Relaxed structures from a DFT study of interstitial Ag in BN (F-43m)

They can include metastable forms and reference structures, such as a clean host or a free molecule. Learned potentials proposed many of the starting structures, and made any amorphous part.

A periodic cell (AgB64N64, charge +1), relaxed in r2SCAN with forces of up to 0.38 eV/Å left:
129
Lattice="-7.2194 0 7.2194 0 7.2194 7.2194 -7.2194 7.2194 0" pbc="T T T"
B -5.419 5.422 1.68
N -2.715 2.717 2.685
N -4.548 4.551 2.671
N -6.29 6.293 2.671
N -8.123 8.126 2.683
B -1.809 1.811 3.598
B -3.574 3.577 3.626
B -7.263 7.266 3.624
B -5.419 5.422 3.706
N -4.514 2.717 4.485
N -6.326 4.515 4.504
N -2.715 4.516 4.485
N -8.123 6.327 4.486
N -4.512 6.329 4.503
N -9.933 8.127 4.489
N -6.325 8.126 4.485
N -8.124 9.936 4.489
B -3.611 1.805 5.399
B -5.415 3.608 5.408
B -1.802 3.615 5.398
B -7.233 5.425 5.408
B -3.605 5.418 5.407
B -9.036 7.229 5.398
B -5.422 7.236 5.408
B -7.227 9.038 5.398
N -6.322 2.715 6.291
N -8.127 4.518 6.291
N -4.516 4.519 6.293
N -9.935 6.315 6.294
N -6.322 6.325 6.293
N -2.713 6.325 6.291
N -11.747 8.126 6.294
N -8.126 8.129 6.292
N -4.516 8.129 6.292
N -9.931 9.934 6.292
N -6.312 9.938 6.294
N -8.123 11.749 6.294
B -5.417 1.822 7.19
B -7.223 3.618 7.2
B -3.614 3.617 7.197
B -9.02 5.424 7.19
B -5.419 5.422 7.202
B -1.819 5.42 7.19
B -7.224 7.226 7.198
B -3.615 7.226 7.2
B -10.81 7.252 7.186
B -9.029 9.031 7.193
B -5.422 9.023 7.19
B -7.248 10.812 7.186
N -8.126 2.716 8.102
N -9.92 4.527 8.099
N -6.321 4.52 8.095
N -8.124 6.326 8.095
N -4.517 6.323 8.095
N -13.534 8.141 8.099
N -9.919 8.142 8.094
N -6.324 8.127 8.095
N -2.714 8.129 8.102
N -11.734 9.937 8.094
N -8.139 9.922 8.094
N -4.524 9.922 8.099
N -9.934 11.737 8.094
N -8.138 13.536 8.099
N -11.591 6.471 8.361
N -6.467 11.593 8.361
B -7.224 1.828 9.002
B -9.014 3.617 9.003
B -5.418 3.621 9.001
B -7.22 5.423 9.001
B -3.618 5.421 9.001
B -10.673 5.472 9.043
B -9.009 7.238 8.999
B -5.42 7.222 9.001
B -1.825 7.227 9.002
B -12.588 7.389 9.042
B -7.235 9.011 8.999
B -3.614 9.017 9.003
B -10.823 9.052 8.999
B -5.469 10.675 9.042
B -9.05 10.826 8.999
B -7.385 12.591 9.043
N -8.124 4.518 9.901
N -9.88 6.332 9.943
N -6.324 6.327 9.895
N -8.132 8.134 9.89
N -4.515 8.127 9.901
N -11.728 8.18 9.943
N -13.543 9.936 9.901
N -9.926 9.929 9.889
N -6.329 9.883 9.943
N -11.733 11.736 9.895
N -8.177 11.73 9.943
N -9.934 13.545 9.901
B -7.215 3.626 10.806
B -9.014 5.425 10.808
B -5.419 5.422 10.799
B -10.818 7.242 10.824
B -7.232 7.235 10.787
B -3.623 7.217 10.806
B -12.635 9.046 10.807
B -9.029 9.032 10.801
B -5.422 9.017 10.808
B -10.825 10.828 10.787
B -7.239 10.821 10.823
B -9.043 12.638 10.808
N -8.172 6.33 11.658
N -9.93 8.129 11.704
N -6.327 8.174 11.657
N -11.731 9.888 11.657
N -8.127 9.933 11.704
N -13.536 11.743 11.693
N -9.886 11.734 11.657
N -11.74 13.539 11.693
B -7.267 5.477 12.555
B -9.037 7.236 12.603
B -5.474 7.27 12.556
B -10.824 9.024 12.603
B -7.233 9.039 12.603
B -12.583 10.793 12.556
B -9.022 10.826 12.603
B -10.79 12.585 12.556
N -11.476 11.477 13.267
N -13.803 13.806 13.266
N -8.171 8.174 13.515
N -9.886 9.888 13.517
Ag -12.638 12.641 14.194
B -7.266 7.269 14.365
B -9.028 9.031 14.411
B -10.792 10.794 14.365

A periodic cell (AgB64N64, charge +3), relaxed in r2SCAN with forces of up to 0.26 eV/Å left:
129
Lattice="-7.2194 0 7.2194 0 7.2194 7.2194 -7.2194 7.2194 0" pbc="T T T"
B -0.005 0.006 0.008
B -1.809 1.81 0.004
B -3.614 3.615 0.008
B -5.419 5.421 0.021
B -3.608 1.837 1.808
B -5.418 3.623 1.82
B -1.835 3.609 1.808
B -7.216 5.422 1.821
B -3.622 5.419 1.821
B -9.003 7.231 1.808
B -5.42 7.218 1.821
B -7.23 9.004 1.808
N -2.715 2.716 2.71
N -4.518 4.52 2.72
N -6.32 6.322 2.72
N -8.123 8.124 2.71
B -5.414 1.838 3.632
B -1.809 1.811 3.616
B -7.22 3.62 3.629
B -3.619 3.62 3.62
B -9.001 5.425 3.631
B -5.42 5.42 3.621
B -1.837 5.416 3.632
B -7.22 7.22 3.62
B -3.619 7.221 3.629
B -10.735 7.324 3.628
B -5.424 9.002 3.631
B -7.323 10.737 3.628
N -4.513 2.72 4.532
N -6.32 4.518 4.528
N -2.719 4.514 4.531
N -8.12 6.326 4.532
N -4.518 6.321 4.528
N -6.325 8.121 4.531
N -9.874 8.185 4.523
N -8.183 9.875 4.524
B -7.229 1.816 5.432
B -9.025 3.61 5.432
B -5.422 3.615 5.42
B -7.225 5.417 5.419
B -3.613 5.423 5.419
B -9.001 7.245 5.439
B -5.415 7.227 5.419
B -1.815 7.23 5.432
B -7.243 9.002 5.439
B -3.609 9.026 5.431
B -10.815 9.057 5.439
B -9.055 10.816 5.439
B -10.731 5.475 5.484
B -12.583 7.328 5.484
B -5.475 10.731 5.484
B -7.327 12.585 5.483
N -6.321 2.72 6.341
N -8.12 4.517 6.34
N -4.515 4.516 6.328
N -6.323 6.325 6.326
N -2.719 6.323 6.341
N -8.122 8.123 6.349
N -4.517 8.122 6.34
N -9.934 9.936 6.347
N -9.881 6.344 6.379
N -11.715 8.177 6.379
N -6.343 9.882 6.378
N -8.175 11.715 6.379
B -5.42 5.421 7.127
B -7.269 3.57 7.196
B -9.033 5.418 7.244
B -7.23 7.231 7.234
B -3.569 7.271 7.196
B -12.639 9.025 7.244
B -5.418 9.035 7.244
B -10.826 10.827 7.233
B -9.024 12.641 7.243
B -10.822 7.237 7.269
B -9.029 9.03 7.251
B -7.235 10.823 7.269
N -8.126 2.713 8.13
N -9.939 4.517 8.127
N -11.736 6.323 8.136
N -8.16 6.33 8.123
N -13.542 8.119 8.127
N -2.713 8.127 8.131
N -6.329 8.161 8.123
N -11.73 9.901 8.123
N -4.516 9.941 8.127
N -9.899 11.731 8.122
N -6.322 11.737 8.136
N -8.118 13.542 8.127
N -6.289 4.55 8.179
N -4.549 6.29 8.179
N -9.926 8.133 8.158
N -8.132 9.927 8.157
B -7.38 5.445 9.023
B -5.445 7.381 9.023
B -12.614 10.678 9.024
B -10.677 12.615 9.024
B -9.05 7.233 9.057
B -10.826 9.01 9.056
B -7.232 9.051 9.056
B -9.009 10.826 9.056
B -5.418 5.419 9.157
N -6.408 6.408 9.779
N -11.65 11.652 9.78
N -8.152 4.512 9.938
N -9.938 6.32 9.946
N -11.738 8.121 9.946
N -4.511 8.153 9.938
N -13.548 9.907 9.939
N -6.319 9.939 9.946
N -8.121 11.739 9.945
N -9.906 13.549 9.939
N -8.132 8.133 9.955
N -9.927 9.927 9.955
B -7.261 7.263 10.874
B -9.029 9.03 10.859
B -10.797 10.798 10.875
Ag -12.638 12.64 11.355
N -8.131 6.307 11.747
N -6.305 8.133 11.747
N -11.753 9.927 11.746
N -9.926 11.754 11.747
N -9.933 8.126 11.751
N -8.125 9.934 11.751
N -13.846 11.432 11.925
N -11.43 13.847 11.926
N -8.124 8.126 13.544
N -9.933 9.934 13.545
N -11.753 11.754 13.527
N -13.524 13.525 13.527

A periodic cell (AgB64N64, charge +3, net moment 2 μB), relaxed in r2SCAN with forces of up to 0.21 eV/Å left:
129
Lattice="-7.2194 0 7.2194 0 7.2194 7.2194 -7.2194 7.2194 0" pbc="T T T"
B -1.805 1.806 0.014
B -3.61 3.612 0.027
B -5.414 5.416 0.04
B -7.219 7.22 0.026
B -3.605 1.826 1.819
B -5.413 3.616 1.833
B -1.824 3.606 1.819
B -7.214 5.417 1.833
B -3.614 5.415 1.833
B -9.005 7.225 1.818
B -5.415 7.216 1.833
B -7.224 9.006 1.819
N -2.707 2.708 2.723
N -4.512 4.514 2.731
N -6.317 6.318 2.731
N -8.122 8.122 2.723
B -5.415 1.826 3.641
B -7.219 3.612 3.636
B -3.613 3.615 3.63
B -9.005 5.415 3.641
B -5.415 5.416 3.63
B -1.824 5.417 3.641
B -7.216 7.217 3.63
B -3.61 7.219 3.636
B -10.767 7.282 3.633
B -9.024 9.025 3.615
B -5.413 9.005 3.641
B -7.281 10.768 3.633
N -4.511 2.71 4.537
N -6.318 4.512 4.533
N -2.709 4.512 4.537
N -8.121 6.319 4.537
N -4.511 6.319 4.533
N -6.318 8.121 4.537
N -9.886 8.164 4.544
N -8.162 9.887 4.545
B -7.227 1.806 5.438
B -9.024 3.602 5.438
B -5.42 3.606 5.422
B -7.224 5.411 5.422
B -3.605 5.421 5.422
B -5.409 7.225 5.422
B -1.805 7.228 5.438
B -3.602 9.025 5.437
B -10.753 5.442 5.508
B -9.001 7.229 5.451
B -12.607 7.298 5.508
B -10.821 9.048 5.451
B -7.228 9.001 5.451
B -9.047 10.822 5.45
B -5.442 10.752 5.508
B -7.296 12.609 5.508
N -6.319 2.712 6.343
N -8.119 4.511 6.342
N -4.507 4.508 6.325
N -6.321 6.322 6.325
N -2.71 6.32 6.343
N -8.12 8.121 6.35
N -4.51 8.12 6.343
N -9.928 9.929 6.349
N -9.882 6.332 6.386
N -11.718 8.167 6.386
N -6.331 9.883 6.386
N -8.165 11.718 6.386
B -5.414 5.415 7.109
B -7.264 3.567 7.198
B -9.034 5.411 7.247
B -7.23 7.232 7.231
B -3.566 7.265 7.198
B -12.638 9.016 7.247
B -5.411 9.035 7.247
B -10.818 10.819 7.232
B -9.014 12.64 7.246
B -10.82 7.229 7.277
B -9.025 9.025 7.256
B -7.228 10.821 7.277
N -8.119 2.712 8.14
N -9.93 4.511 8.142
N -8.164 6.326 8.113
N -13.539 8.119 8.142
N -2.711 8.12 8.141
N -6.325 8.166 8.113
N -11.724 9.885 8.113
N -4.51 9.931 8.142
N -9.884 11.725 8.113
N -8.118 13.539 8.142
N -6.287 4.543 8.165
N -11.73 6.319 8.151
N -4.542 6.288 8.165
N -9.922 8.127 8.161
N -8.127 9.923 8.16
N -6.318 11.731 8.15
B -7.381 5.456 9.011
B -5.456 7.383 9.011
B -12.593 10.668 9.011
B -10.668 12.595 9.011
B -5.415 5.416 9.096
B -9.046 7.23 9.058
B -10.819 9.004 9.057
B -7.229 9.047 9.058
B -9.003 10.82 9.057
N -6.43 6.433 9.728
N -11.618 11.617 9.728
N -8.133 4.516 9.948
N -4.515 8.135 9.947
N -13.534 9.916 9.948
N -9.915 13.535 9.947
N -9.929 6.318 9.954
N -11.731 8.12 9.954
N -8.13 8.132 9.955
N -9.918 9.919 9.955
N -6.317 9.93 9.954
N -8.12 11.733 9.954
B -7.256 7.258 10.868
B -9.024 9.026 10.86
B -10.792 10.793 10.868
Ag -12.634 12.635 11.181
N -8.117 6.307 11.753
N -9.925 8.124 11.756
N -6.305 8.12 11.753
N -11.743 9.931 11.753
N -8.123 9.927 11.757
N -9.931 11.744 11.753
N -13.819 11.449 12.004
N -11.449 13.821 12.004
N -8.121 8.122 13.556
N -9.928 9.929 13.557
N -11.74 11.741 13.559
N -13.528 13.529 13.558

A periodic cell (AgB64N64, charge -1), relaxed in r2SCAN with forces of up to 0.64 eV/Å left:
129
Lattice="-7.2194 0 7.2194 0 7.2194 7.2194 -7.2194 7.2194 0" pbc="T T T"
B -3.61 5.387 1.797
B -5.422 7.208 1.795
B -7.22 8.998 1.806
B -1.81 3.541 1.851
N -2.721 2.685 2.705
N -4.533 4.503 2.689
N -6.328 6.31 2.695
N -8.13 8.108 2.698
B -1.823 1.823 3.573
B -3.629 3.602 3.59
B -5.433 5.403 3.593
B -1.812 5.398 3.6
B -7.231 7.206 3.604
B -3.622 7.205 3.598
B -5.416 9.015 3.609
B -7.215 10.825 3.616
N -9.955 8.204 4.412
N -4.547 2.72 4.479
N -6.335 4.503 4.49
N -2.724 4.501 4.496
N -8.152 6.315 4.516
N -4.528 6.302 4.498
N -6.326 8.111 4.5
N -8.127 9.925 4.495
B -9.014 7.407 5.315
B -3.653 1.837 5.376
B -5.437 3.604 5.398
B -1.815 3.603 5.399
B -7.229 5.389 5.415
B -3.624 5.404 5.401
B -0.007 5.405 5.403
B -5.43 7.207 5.403
B -1.817 7.205 5.401
B -7.221 9.025 5.408
B -3.62 9.011 5.408
B -5.447 10.785 5.459
N -10.012 6.95 6.231
N -6.323 2.687 6.303
N -8.026 4.385 6.313
N -4.528 4.503 6.3
N -6.332 6.298 6.304
N -2.724 6.305 6.302
N -4.529 8.103 6.306
N -11.834 8.205 6.292
N -8.1 8.16 6.29
N -9.948 9.926 6.296
N -6.362 9.885 6.307
N -8.137 11.722 6.303
B -9.706 5.772 6.554
B -5.455 1.825 7.205
B -7.178 3.545 7.215
B -3.627 3.604 7.21
B -5.427 5.398 7.214
B -1.817 5.406 7.207
B -7.243 7.194 7.197
B -3.625 7.207 7.21
B -0.011 7.203 7.204
B -10.929 7.405 7.231
B -9.038 9.034 7.208
B -5.443 8.997 7.213
B -1.813 9.001 7.213
B -7.241 10.817 7.213
B -5.454 12.587 7.24
B -3.659 10.75 7.265
B -8.817 5.106 7.437
N -8.115 2.665 8.127
N -6.312 4.487 8.12
N -11.726 6.315 8.092
N -8.098 6.272 8.147
N -4.53 6.306 8.105
N -13.547 8.108 8.112
N -6.352 8.1 8.095
N -2.719 8.105 8.11
N -9.953 8.161 8.144
N -11.748 9.926 8.115
N -8.142 9.92 8.102
N -4.54 9.864 8.146
N -9.939 11.724 8.104
N -6.369 11.725 8.142
N -8.136 13.527 8.107
N -9.928 4.377 8.224
B -7.22 5.401 9.027
B -3.623 5.406 9.018
B -9.049 7.194 9.004
B -5.448 7.215 8.993
B -1.82 7.203 9.015
B -10.839 9.024 9.023
B -7.246 9.009 8.999
B -3.635 9.01 9.008
B -12.629 10.826 9.03
B -9.034 10.817 9.004
B -5.443 10.811 9.014
B -7.232 12.62 9.011
N -8.123 4.487 9.933
N -9.94 6.296 9.912
N -6.374 6.306 9.87
N -11.742 8.109 9.918
N -8.149 8.101 9.891
N -4.545 8.159 9.852
N -13.537 9.915 9.926
N -9.937 9.882 9.88
N -6.346 9.917 9.899
N -11.732 11.73 9.919
N -8.1 11.725 9.872
N -9.947 13.527 9.908
B -5.468 5.465 10.778
B -7.253 7.216 10.798
B -3.68 7.271 10.753
B -9.033 8.995 10.803
B -5.453 9.029 10.793
B -10.786 10.784 10.797
B -7.233 10.811 10.803
B -9.004 12.585 10.788
N -9.692 11.498 11.521
N -11.996 13.8 11.471
N -8.137 6.306 11.714
N -9.939 8.102 11.716
N -6.392 8.159 11.698
N -11.733 9.909 11.729
N -8.097 9.862 11.704
N -13.542 11.728 11.73
Ag -10.949 12.59 12.506
B -5.493 7.27 12.567
B -7.239 9.009 12.609
B -8.982 10.751 12.585
N -8.135 8.104 13.524
N -9.934 9.899 13.529
N -13.554 13.527 13.516
N -11.936 11.505 13.769

A periodic cell (AgB64N64, charge -3), relaxed in r2SCAN with forces of up to 0.42 eV/Å left:
129
Lattice="-7.2194 0 7.2194 0 7.2194 7.2194 -7.2194 7.2194 0" pbc="T T T"
B -0.007 1.782 1.788
B -1.819 3.535 1.831
B -5.478 7.189 1.804
N -2.723 2.685 2.696
N -4.544 4.489 2.686
N -6.362 6.305 2.719
N -8.131 8.111 2.683
B -1.824 1.831 3.555
B -3.641 3.6 3.576
B -5.439 5.391 3.584
B -1.825 5.401 3.578
B -7.233 7.199 3.601
B -3.628 7.2 3.579
B -5.412 9.016 3.603
N -9.937 8.214 4.375
N -4.545 2.706 4.477
N -6.341 4.492 4.488
N -2.729 4.499 4.484
N -8.13 6.314 4.489
N -4.53 6.296 4.488
N -6.317 8.114 4.492
N -8.122 9.934 4.486
B -8.945 7.416 5.256
B -3.645 1.801 5.377
B -5.439 3.591 5.389
B -1.82 3.598 5.389
B -7.247 5.392 5.404
B -3.629 5.396 5.388
B -0.01 5.405 5.397
B -5.429 7.2 5.391
B -1.822 7.201 5.387
B -7.2 9.039 5.404
B -3.62 9.008 5.398
Ag -10.811 5.434 5.484
B -5.43 10.808 5.467
N -9.862 7.046 6.174
N -6.328 2.685 6.297
N -8.063 4.404 6.287
N -4.529 4.494 6.291
N -6.326 6.292 6.291
N -2.727 6.298 6.294
N -4.53 8.098 6.3
N -11.834 8.173 6.284
N -8.045 8.183 6.273
N -9.947 9.92 6.284
N -6.35 9.896 6.301
N -8.144 11.717 6.298
B -9.811 6.141 7.108
B -5.45 1.797 7.193
B -7.201 3.555 7.192
B -3.628 3.589 7.201
B -5.428 5.392 7.202
B -1.822 5.396 7.203
B -7.227 7.192 7.189
B -3.628 7.202 7.203
B -0.015 7.198 7.199
B -9.042 9.032 7.204
B -5.443 9 7.215
B -1.818 8.999 7.199
B -7.243 10.807 7.216
B -10.809 7.344 7.256
B -3.66 10.753 7.258
B -5.482 12.589 7.261
B -8.851 5.106 7.369
N -8.12 2.661 8.113
N -6.31 4.483 8.107
N -8.042 6.264 8.139
N -4.53 6.3 8.099
N -13.568 8.113 8.109
N -6.34 8.098 8.096
N -2.723 8.099 8.103
N -11.754 9.924 8.107
N -8.139 9.918 8.101
N -4.541 9.852 8.145
N -9.943 11.713 8.1
N -6.395 11.703 8.145
N -8.144 13.519 8.103
N -9.919 4.322 8.198
N -11.911 6.293 8.171
N -9.944 8.228 8.163
B -10.822 5.438 8.925
B -9.094 7.17 8.943
B -7.209 5.401 9.02
B -3.623 5.401 9.017
B -5.444 7.209 9.001
B -1.823 7.199 9.011
B -10.837 9.036 9.022
B -7.249 8.999 9.002
B -3.641 9.003 9.011
B -12.632 10.822 9.019
B -9.036 10.806 9.008
B -5.448 10.804 9.015
B -7.245 12.607 9.017
N -8.124 4.487 9.925
N -9.953 6.299 9.896
N -6.352 6.297 9.885
N -11.755 8.111 9.916
N -8.141 8.097 9.891
N -4.54 8.141 9.862
N -13.539 9.917 9.917
N -9.945 9.892 9.891
N -6.346 9.905 9.903
N -11.731 11.728 9.916
N -8.113 11.716 9.878
N -9.945 13.52 9.901
B -7.213 3.613 10.827
B -5.432 5.461 10.807
B -7.248 7.212 10.792
B -3.666 7.25 10.773
B -9.031 8.992 10.792
B -5.452 9.014 10.798
B -10.789 10.803 10.812
B -7.239 10.799 10.803
B -9.02 12.582 10.802
N -9.729 11.521 11.533
N -11.932 13.746 11.517
N -8.145 6.301 11.702
N -9.942 8.097 11.704
N -6.382 8.138 11.7
N -11.733 9.914 11.731
N -8.106 9.86 11.703
N -13.537 11.732 11.731
B -5.46 7.242 12.58
B -7.237 9.001 12.599
B -9.006 10.771 12.575
N -8.142 8.096 13.513
N -9.942 9.885 13.516
N -13.574 13.518 13.511
N -11.935 11.517 13.765

A periodic cell (AgB64N64, charge -2, net moment 1 μB), relaxed in r2SCAN with forces of up to 0.46 eV/Å left:
129
Lattice="-7.2194 0 7.2194 0 7.2194 7.2194 -7.2194 7.2194 0" pbc="T T T"
B -1.812 3.534 1.842
B -3.619 5.385 1.774
B -5.451 7.204 1.802
B -7.223 9.002 1.794
N -2.72 2.683 2.701
N -4.54 4.493 2.691
N -6.344 6.306 2.702
N -8.127 8.111 2.687
B -1.82 1.829 3.559
B -3.632 3.597 3.585
B -5.439 5.397 3.591
B -1.814 5.394 3.588
B -7.23 7.203 3.597
B -3.624 7.201 3.586
B -5.413 9.017 3.606
N -9.939 8.214 4.383
N -4.546 2.714 4.477
N -6.342 4.5 4.49
N -2.725 4.499 4.49
N -8.138 6.317 4.493
N -4.528 6.298 4.491
N -6.32 8.112 4.494
N -8.12 9.928 4.489
B -8.97 7.409 5.27
B -3.646 1.821 5.367
B -5.442 3.599 5.393
B -1.815 3.598 5.392
B -7.25 5.395 5.41
B -3.626 5.399 5.394
B -0.005 5.403 5.399
B -5.43 7.203 5.397
B -1.818 7.201 5.395
B -7.207 9.031 5.404
B -3.619 9.009 5.403
B -5.435 10.795 5.46
N -9.938 7.021 6.168
N -6.331 2.692 6.299
N -8.063 4.407 6.3
N -4.529 4.498 6.295
N -6.33 6.294 6.296
N -2.724 6.299 6.297
N -4.529 8.098 6.301
N -11.839 8.197 6.286
N -8.069 8.169 6.278
N -9.946 9.921 6.288
N -6.354 9.889 6.305
N -8.14 11.718 6.298
B -9.863 6.031 6.976
B -5.459 1.817 7.197
B -7.199 3.559 7.199
B -3.627 3.595 7.204
B -5.429 5.395 7.207
B -1.817 5.4 7.204
B -7.236 7.189 7.193
B -3.626 7.203 7.206
B -0.012 7.2 7.199
B -10.879 7.399 7.207
B -9.035 9.028 7.2
B -5.442 8.995 7.213
B -1.816 9 7.206
B -7.242 10.811 7.211
B -5.465 12.583 7.247
B -3.655 10.747 7.264
B -8.845 5.116 7.392
N -8.118 2.665 8.118
N -6.313 4.486 8.113
N -11.815 6.305 8.135
N -4.529 6.301 8.101
N -13.557 8.112 8.109
N -6.347 8.097 8.095
N -2.721 8.101 8.106
N -9.949 8.18 8.149
N -11.751 9.923 8.11
N -8.141 9.915 8.099
N -4.542 9.854 8.146
N -9.941 11.718 8.1
N -6.38 11.712 8.143
N -8.138 13.523 8.103
N -9.922 4.338 8.22
N -8.068 6.268 8.15
B -7.211 5.4 9.025
B -3.622 5.402 9.018
B -9.054 7.187 8.988
B -5.444 7.21 8.997
B -1.821 7.201 9.012
B -10.836 9.025 9.021
B -7.246 9.002 8.999
B -3.637 9.005 9.01
B -12.63 10.824 9.023
B -9.035 10.811 9.003
B -5.447 10.803 9.013
B -7.239 12.612 9.011
N -8.119 4.483 9.929
N -9.945 6.291 9.899
N -6.358 6.301 9.881
N -11.748 8.109 9.916
N -8.145 8.097 9.893
N -4.543 8.148 9.857
N -13.536 9.915 9.92
N -9.939 9.884 9.881
N -6.347 9.909 9.901
N -11.731 11.728 9.918
N -8.105 11.719 9.873
N -9.945 13.524 9.902
B -5.441 5.46 10.798
B -7.247 7.21 10.797
B -3.668 7.26 10.763
B -9.034 8.995 10.799
B -5.452 9.02 10.795
B -14.429 10.829 10.832
B -10.786 10.795 10.803
B -7.238 10.805 10.804
B -9.014 12.583 10.794
N -9.71 11.506 11.521
N -11.954 13.769 11.498
N -8.14 6.301 11.708
N -9.94 8.097 11.71
N -6.384 8.147 11.698
N -11.731 9.911 11.728
N -8.102 9.861 11.704
N -13.534 11.729 11.731
B -5.473 7.252 12.571
B -7.238 9.005 12.603
B -9 10.769 12.581
Ag -10.849 12.63 12.637
N -8.138 8.101 13.518
N -9.938 9.89 13.523
N -13.56 13.52 13.514
N -11.936 11.501 13.769

A periodic cell (AgB64N64, net moment 1 μB), relaxed in r2SCAN with forces of up to 0.43 eV/Å left:
129
Lattice="-7.2194 0 7.2194 0 7.2194 7.2194 -7.2194 7.2194 0" pbc="T T T"
B -5.028 5.031 1.397
N -2.715 2.718 2.686
N -6.348 6.351 2.736
N -8.134 8.138 2.695
N -4.554 4.556 2.759
B -1.812 1.815 3.6
B -3.597 3.6 3.609
B -7.247 7.249 3.619
B -5.454 5.456 3.666
N -4.518 2.718 4.49
N -6.338 4.523 4.511
N -2.715 4.521 4.489
N -8.138 6.333 4.503
N -4.521 6.341 4.51
N -9.939 8.13 4.497
N -6.33 8.141 4.503
N -8.127 9.941 4.496
B -3.619 1.808 5.403
B -5.423 3.616 5.403
B -1.805 3.622 5.402
B -7.238 5.428 5.407
B -3.614 5.426 5.402
B -9.039 7.228 5.404
B -5.425 7.241 5.406
B -7.225 9.042 5.403
N -6.326 2.716 6.295
N -8.125 4.517 6.294
N -4.52 4.524 6.296
N -9.939 6.311 6.301
N -6.324 6.328 6.298
N -2.714 6.328 6.295
N -11.752 8.124 6.298
N -8.13 8.133 6.3
N -4.515 8.127 6.295
N -9.935 9.938 6.296
N -6.308 9.94 6.301
N -8.121 11.755 6.299
B -5.426 1.809 7.202
B -7.225 3.614 7.203
B -3.617 3.62 7.2
B -9.012 5.42 7.189
B -5.422 5.424 7.203
B -1.806 5.429 7.202
B -10.827 7.227 7.208
B -7.226 7.228 7.199
B -3.612 7.228 7.204
B -9.034 9.036 7.198
B -5.417 9.015 7.19
B -7.223 10.829 7.208
N -8.124 2.712 8.106
N -9.884 4.516 8.101
N -6.323 4.521 8.1
N -8.125 6.329 8.097
N -4.518 6.326 8.099
N -13.545 8.131 8.104
N -9.927 8.139 8.098
N -6.326 8.128 8.096
N -2.709 8.127 8.107
N -11.739 9.935 8.097
N -8.136 9.931 8.098
N -4.513 9.887 8.102
N -9.932 11.742 8.096
N -8.127 13.547 8.105
N -11.62 6.428 8.352
N -6.425 11.621 8.353
B -7.225 1.816 9.008
B -9.004 3.61 9.007
B -5.42 3.617 9.004
B -7.223 5.424 9.003
B -3.614 5.423 9.003
B -10.637 5.48 9.023
B -9.014 7.243 9.001
B -5.421 7.226 9.002
B -1.813 7.228 9.008
B -10.839 9.039 9.004
B -7.24 9.016 9.001
B -3.608 9.007 9.008
B -5.477 10.639 9.024
B -9.037 10.841 9.004
B -12.639 7.29 9.078
B -7.286 12.642 9.079
N -8.123 4.518 9.905
N -9.882 6.338 9.941
N -6.326 6.329 9.895
N -8.136 8.139 9.889
N -4.515 8.126 9.905
N -11.743 8.162 9.938
N -13.546 9.935 9.904
N -9.93 9.932 9.888
N -6.336 9.884 9.941
N -11.736 11.739 9.894
N -8.159 11.745 9.937
N -9.933 13.548 9.904
B -7.216 3.626 10.809
B -9.023 5.426 10.807
B -5.421 5.424 10.801
B -10.836 7.244 10.823
B -7.238 7.241 10.783
B -3.623 7.219 10.809
B -12.639 9.037 10.809
B -9.036 9.038 10.8
B -5.424 9.027 10.807
B -10.827 10.829 10.786
B -7.241 10.839 10.823
B -9.034 12.642 10.809
N -8.187 6.337 11.647
N -6.334 8.19 11.647
N -9.938 8.135 11.702
N -11.731 9.891 11.658
N -8.132 9.94 11.701
N -13.54 11.746 11.691
N -9.887 11.734 11.657
N -11.742 13.543 11.69
B -7.288 5.491 12.55
B -5.488 7.291 12.549
B -9.049 7.244 12.604
B -10.827 9.026 12.605
B -7.242 9.051 12.603
B -12.581 10.79 12.564
B -9.023 10.829 12.604
B -10.787 12.583 12.563
N -6.642 6.645 13.232
N -11.472 11.474 13.285
N -8.189 8.191 13.513
N -9.889 9.892 13.518
Ag -12.693 12.696 14.056
B -7.286 7.289 14.375
B -9.035 9.037 14.414
B -10.789 10.791 14.381
